Calculated properties

At the r2SCAN+D3(BJ) level, monoclinic WTa2Te3S3 [Cm] shows a lattice constant a of 14.00 Å, a lattice constant b of 3.483 Å, a lattice constant c of 9.344 Å, a density of 8.297 g/cm³, a mean distance to the nearest neighbour of 2.529 Å and a β of the conventional cell of 115.8 °.
According to B1WC, Sb2S2Se [R3m] has a calculated smallest direct gap of 0.675 eV. Measurements on Sb2S2Se (alloy, Pnma) find a band gap of 1.42 eV (film, optical transmission).
At the LAK level, WC-type ZrTe (-1.2% uniaxial strain along [11-20]) shows a density of states within about 0.2 eV of the Fermi level of 0.132 states/eV per atom.
At the GW (G0W0@HSE06) level, 1T-HfSe2 [P-3m1] (+3.38% shear strain between [11-20] and [1-100]) shows a calculated smallest direct gap of 2.338 eV. Experimentally, unstrained HfSe2 (1T, P-3m1) has a smallest direct gap of 2.02 eV (reflectivity).
According to TM, PtTaNbTe6 [Cm] (+3% biaxial strain in the (001) plane) has a density of states within about 0.2 eV of the Fermi level of 0.292 states/eV per atom.
According to SCAN+rVV10, KNaMnCl6 [P312] (remark: doubtful: it includes the strain energy of another functional's geometry) has an energy of formation of -1.64 eV per atom.
According to MACE-MPA-0 (machine-learned potential), rhombohedral CrZr4N5 [R-3m] has a shear modulus (Hill average) of 117.8 GPa, a Young's modulus (Hill average) of 301.7 GPa, an elastic constant C11 of 397.1 GPa, an elastic constant C12 of 156.0 GPa, an elastic constant C13 of 156.0 GPa and an elastic constant C33 of 339.7 GPa.
According to TASK, chalcopyrite ZnSiP2 [I-42d] (-0.8% biaxial strain in the (001) plane) (remark: doubtful) has a mean electron mass of 0.33 electron masses. Experimentally, unstrained ZnSiP2 (I-42d) has an electron mass of 0.11 m_e (300 K, Hall effect).
At the PBEsol+U level, tetragonal MnTl2F4 [I4/mmm] shows a largest spin moment on one atom of 4.479 μB.
According to PET-OMat-S (machine-learned potential), cubic MnCsBr3 [Pm-3m] has an elastic Debye temperature of 186.8 K.
According to GW (G0W0@HSE06), Ag2CdGeTe3S [P1] (P1 order with 50% unlike pairs) has a calculated band gap of 0.53 eV.
According to hybrid DFT (HSE06), triclinic Ni4Rh3PdAs2P2 [P1] has a density of states within about 0.4 eV of the Fermi level of 0.254 states/eV per atom.
According to hybrid DFT (HSE06), tetragonal HfPb4Ba2O8 [I4/mmm] (at 3 GPa) has a change in volume of -3.069 %.
At the MGGAC level, trigonal CaCsSbCl6 [P312] (+1% biaxial strain in the (0001) plane) shows a calculated band gap of 4.17 eV.
According to DFT (r2SCAN), orthorhombic Ir2Au3PtFe2 [Pmmm] (-1.6% biaxial strain in the (010) plane) has a density of states within about 0.2 eV of the Fermi level of 0.701 states/eV per atom, a spin polarisation near the Fermi level of -53.20 % and a largest spin moment on one atom of 3.421 μB.
At the vdW-DF-cx level, monoclinic ScRb2SbTe4 [P2/m] shows an energy of formation of -0.97 eV per atom.